According to GGA-PBEsol, the (0001) facet of Mg3Hf3Zr intermetallic [#176] (12.3 Å thick layer) has a surface energy of 1.36 J/m². According to GGA-PBEsol, a copper substitutional on platinum (12-fold site) in platinum indium germanide (Pt5InGe) [#123] (1 out of 20) has a density of states within about 0.4 eV of the Fermi level of 0.380 states/eV per atom. At the SevenNet-0 (machine-learned potential) level, LiCu2TaSeS3 [#8] shows a volume of 24.0 Å³ per atom. At the r2SCAN+rVV10 level, a germanium substitutional on arsenic (7-fold site) in calcium arsenide (CaAs2) [#62] (1 out of 16) (remark: doubtful: it includes the strain energy of another functional's geometry) shows a substitution energy of 0.69 eV. According to r2SCAN+rVV10, an ultrathin sheet of niobium vanadium telluride (NbV3Te8) [#166] (layer count 2) has a density of states within about 0.2 eV of the Fermi level of 0.402 states/eV per atom, a spin polarisation near the Fermi level of 35.79 % and a largest spin moment on one atom of 1.770 μB. According to GGA-PBEsol, WAl3 intermetallic [#69] has a volume of 14.9 Å³ per atom. According to r²SCAN, IrCo7 [Fm-3m] has a lattice constant a of 7.168 Å. At the optB88-vdW level, the (110) facet of HfZr4Zn intermetallic [#123] (6.6 Å thick layer) (remark: doubtful: it includes the strain energy of another functional's geometry) shows a surface energy of 1.62 J/m². Measurements on undoped AgAlO2 (R-3m) find an optical gap of 3.6 eV (powder, diffuse reflectance). At the SG4 level, a boron substitutional on aluminum in delafossite AgAlO2 [#166] (1 out of 7) shows a calculated widest gap near the Fermi level of 1.217 eV and a calculated gap between filled and empty levels of 1.217 eV. According to rev-vdW-DF2, an ultrathin sheet of indium gallium selenide (In3GaSe4) [#6] (layer count 2) has a calculated smallest direct gap of 0.989 eV. At the GGA-PBEsol level, a phosphorus substitutional on tin in GeSiCSn [#24] (1 out of 8) shows a calculated gap between filled and empty levels of 0.000 eV and a calculated widest gap near the Fermi level of 0.237 eV. According to MACE-MPA-0 (machine-learned potential), a copper substitutional on gold in Sc3PtAu2In3 intermetallic [#157] (1 out of 6) has a substitution energy of 1.00 eV. At the HSE level, a silicon substitutional on aluminum in TiNbMoAl intermetallic [#99] (1 out of 8) shows a density of states within about 0.4 eV of the Fermi level of 0.356 states/eV per atom. According to r²SCAN, the (110) facet of WRu3Al2 intermetallic [#123] (8.5 Å thick layer) has a mean distance to the nearest neighbour of 2.553 Å, a distance between the film's outermost nuclei of 6.509 Å and a shortest distance between two atoms of 2.477 Å. Measurements on ZnCN2 (I-42d) find a volume of 13.16 Å³/atom (293 K, diffraction). At the HSE level, ZnCN2 [I-42d] shows a volume of 13.4 Å³ per atom. Measurements on undoped In2O3 (cubic, Ia-3) find a band gap of 2.8 eV (direct). According to HSE, Pt substituting for In (site 1 of 2) in bixbyite In2O3 [Ia-3] (1 in 16) has a calculated widest gap near the Fermi level of 2.026 eV and a calculated gap between filled and empty levels of 0.000 eV.